Calculated properties

monoclinic TaNO (C2/m, No. 12) was studied in HSE, where its calculated band gap equals 3.4 eV. As measured, it has a band gap of 2.03 eV (powder, optical).

Within LDA, delafossite cuprous aluminate (R-3m, No. 166) (+1% biaxial strain in the (10-10) plane) is found to have a calculated band gap of 2.0 eV.

trigonal ordered SnS1.5Te0.5 (P-3m1, No. 164) was studied in r2SCAN+D3(BJ), where its calculated band gap equals 0.7 eV.

rhombohedral AlRu4Ti3 (R-3m, No. 166) was studied in rev-vdW-DF2, where its calculated band gap equals 0.0 eV.

orthorhombic CuIr2Y2 (Immm, No. 71) (on the lattice of Y2Ir2Ag) was studied in HSE, where its calculated band gap equals 0.0 eV.

tetragonal Cu2AgMg (P4/mmm, No. 123) (on the lattice of MgRhCu2) was studied in HSE, where its calculated band gap equals 0.0 eV.

Ag2ZnGeS4 (I-42m) was studied in HSE, where its calculated band gap equals 1.7 eV. In experiments on Ag2ZnGeS4 (I-42m), the band gap is 2.5 eV (tetragonal).

Within HSE, tetragonal Ag4NaBr5 (I4/mmm, No. 139) (+1.6% biaxial strain in the (001) plane) is found to have a calculated band gap of 2.3 eV.

Within HSE, Ti4AgC2Sb (P-6m2) is found to have a calculated band gap of 0.0 eV.

A15 SnV3 was studied in HSE12, where its calculated band gap equals 0.0 eV. Experiment gives it a band gap of 0 eV (a metal, no gap).

triclinic ZnCdSi2SbP3 (P1, No. 1) (at 8 GPa) was studied in HSE, where its calculated band gap equals 1.5 eV.

Within rMS-RPBEl, monoclinic Al2Cs2As2S (C2/m, No. 12) (at 4 GPa) is found to have a calculated band gap of 1.8 eV.

Within TASK, rhombohedral magnesium metasilicate (MgSiO3) (R32, No. 155) is found to have a calculated band gap of 7.6 eV. In the lab, MgSiO3 (enstatite, Pbca) shows a band gap of 8.8 eV (300 K, normal-incidence specular reflectance).

rhombohedral magnesium hafnate (MgHfO3) (R-3, No. 148) was studied in N12-SX, where its calculated band gap equals 6.9 eV.

Within DD-RSH-CAM+SOC, orthorhombic tantala (Ta2O5) (Cmmm, No. 65) (+1.2% biaxial strain in the (100) plane) is found to have a calculated band gap of 4.7 eV. Experiment gives unstrained Ta2O5 (Amm2) a band gap of 4.0 eV (powder, diffuse reflectance).

Within HSE12, trigonal GeSi2 (P-3m1, No. 164) (+3% biaxial strain in the (0001) plane) is found to have a calculated band gap of 1.1 eV.

monoclinic SnBa4SiSe8 (Pm, No. 6) (on the lattice of Ba4SnSiS8) was studied in mTASK, where its calculated band gap equals 2.5 eV.

rhombohedral VSrF6 (R-3m, No. 166) (+2% biaxial strain in the (11-20) plane, other dimensions held) was studied in HSE (remark: doubtful: the cells may differ in a second way, such as a distortion that only some of them made, so their differences needn't come from the stated change), where its calculated band gap equals 3.3 eV.

hexagonal BiTeF (P63mc, No. 186) (+2% biaxial strain in the (0001) plane) was studied in PBE0-1/3+SOC, where its calculated band gap equals 2.0 eV.

Within r²SCAN, NiPtO3 (R-3) is found to have a calculated band gap of 2.0 eV.

Within PBEsol+D3, orthorhombic Au2SiS3 (Cmc21, No. 36) (on the lattice of Ag2SiS3) is found to have a calculated band gap of 1.5 eV.

Na2CaPbCl6 (R3) was studied in HSE, where its calculated band gap equals 5.4 eV.

Within BLYP+D3, rhombohedral Ga4CdSb4Te (R3m, No. 160) (on the lattice of CdGa4Sb4Se) (remark: doubtful: the gap is so narrow that the bands may be crossed or inverted) is found to have a calculated band gap of 0.1 eV. As measured, unstrained Ga4CdSb4Te (alloy, F-43m) has a band gap of 0.8 eV (300 K, handbook value).

rhombohedral SnPb2Br6 (R-3m, No. 166) was studied in RS-DDH, where its calculated band gap equals 3.3 eV.

Within PBEsol+DMFT, tetragonal Cu3TaTi4 (P4/mmm, No. 123) is found to have a calculated band gap of 0.0 eV.

monoclinic BaAuNaTeSe (P2, No. 3) (-2.4% uniaxial strain along [010]) was studied in HSE, where its calculated band gap equals 2.8 eV.

Within HSE, orthorhombic PtSrO3 (Cmcm, No. 63) is found to have a calculated band gap of 2.9 eV.

monoclinic Ga2Lu2SiGe3O14 (C2/m, No. 12) was studied in HSE, where its calculated band gap equals 3.5 eV.

Within HISS, cubic platinum dioxide (PtO2) (Pa-3, No. 205) is found to have a calculated band gap of 2.5 eV. When PtO2 (P-3m1) is measured, the band gap is 1.8 eV (nanostructure, quoted from Jin et al.).

monoclinic MoBa3O6 (C2/m, No. 12) (+1.5% biaxial strain in the (001) plane, other dimensions held) was studied in r²SCAN, where its calculated band gap equals 2.3 eV.

PtCu2Al (Pmm2) was studied in HSE, where its calculated band gap equals 0.0 eV.

rhombohedral MgSnSbBi (R3m, No. 160) was studied in HISS+SOC, where its calculated band gap equals 0.0 eV.